DFT results

BaAgSi in P6<sub>3</sub>/mmc by HSE12s+SOC => atomic volume 28.4 Å³ per atom
CaMg<sub>2</sub>Te<sub>3</sub> in Cmcm by DFT-r2SCAN => atomic volume 34.3 Å³ per atom
Sc<sub>3</sub>CuAl<sub>2</sub> in P4/mmm by HISS => atomic volume 18.7 Å³ per atom
GaBAs<sub>2</sub> in P3m1 by DFT-PBEsol => atomic volume 17.9 Å³ per atom
Zr6IrPd in I4/mmm by rVV10 => atomic volume 21.0 Å³ per atom
MoAs in P-6m2 by rSCAN => atomic volume 16.1 Å³ per atom
MgSiS3 in R-3 by r²SCAN+D3(BJ) => atomic volume 17.5 Å³ per atom
ZrRu2Sn in Fm-3m by DFT (LDA) => atomic volume 16.1 Å³ per atom
MoAl in Cm by BEEF-vdW => atomic volume 15.5 Å³ per atom
La<sub>3</sub>TaO<sub>7</sub> in C222<sub>1</sub> by DFT-PBEsol => atomic volume 14.9 Å³ per atom
BaSr3Ag4Se6 in Cm by SevenNet-0 (machine-learned potential) => atomic volume 27.0 Å³ per atom
HfTi<sub>2</sub>AlB in P4/mmm by BEEF-vdW => atomic volume 16.7 Å³ per atom
ZrPtSe<sub>3</sub>Te in P3m1 by HSE06+D3(BJ) => atomic volume 22.9 Å³ per atom
Sc<sub>3</sub>PdGa<sub>2</sub> in P4/mmm by DFT-r2SCAN => atomic volume 18.4 Å³ per atom
Mg3Au4Sn in Im-3m by DFT-PBEsol => atomic volume 18.1 Å³ per atom
δ-Al<sub>3</sub>Ni<sub>2</sub>, under uniaxial strain of -1% in the [11-20] direction by mBEEF => atomic volume 13.3 Å³ per atom
RuPtCuAl in Pmmm by DFT-PBEsol => atomic volume 13.2 Å³ per atom
Cd<sub>3</sub>ZnSe<sub>3</sub>Te in Pm, (010) in-plane biaxial strain of -2.4% by PET-MAD-S 1.6 (machine-learned potential) => atomic volume 28.1 Å³ per atom
Al<sub>2</sub>TeSBr<sub>2</sub> in P-1 by MACE-MPA-0+D3(BJ) (machine-learned potential) => atomic volume 29.9 Å³ per atom
Ba<sub>4</sub>Ge<sub>3</sub>O<sub>10</sub> in I4/mmm, under uniaxial strain of +0.75% in the [110] direction by DFT-r2SCAN => atomic volume 13.2 Å³ per atom
MgYZn<sub>2</sub>Pb in I-4m2 by DFT-r2SCAN => atomic volume 21.6 Å³ per atom
CoPdNi<sub>4</sub> in Cmmm, (001) in-plane biaxial strain of +1.5% by HISS (remark: doubtful: the cell isn't fully relaxed) => atomic volume 12.9 Å³ per atom
zinc-blende BeO by DFT-r2SCAN => atomic volume 6.8 Å³ per atom [expt.: BeO (P63mc): volume 6.90 Å³/atom (diffraction)]
zinc-blende GaN in F-43m, under uniaxial strain of +3% in the [111] direction by MS-B86bl => atomic volume 11.7 Å³ per atom [expt.: unstrained GaN (P63mc): volume 11.52 Å³/atom (diffraction)]
TiNi<sub>5</sub> in Cmmm by PET-OMat-S (machine-learned potential) => atomic volume 11.4 Å³ per atom
CsNa<sub>2</sub>BiF<sub>6</sub> in R3 by DFT-HSE06 => atomic volume 17.9 Å³ per atom
MgScZr in P3m1 by HSE12 => atomic volume 24.0 Å³ per atom
Ga5P2As2Sb in R3m, +1% biaxial strain in the (10-10) plane by PET-OMAD-S (machine-learned potential) => atomic volume 23.0 Å³ per atom
Be<sub>5</sub>Pd in F-43m by DFT-HSE06 => atomic volume 8.8 Å³ per atom
Rb<sub>2</sub>AgNbO<sub>4</sub> in I-4 by SCAN+rVV10 => atomic volume 18.9 Å³ per atom
Cd<sub>3</sub>HgSTe<sub>3</sub> in Pm, 6 GPa by r²SCANh => atomic volume 29.2 Å³ per atom
AuCu2Zn in P4/mmm by DFT-PBEsol => atomic volume 13.3 Å³ per atom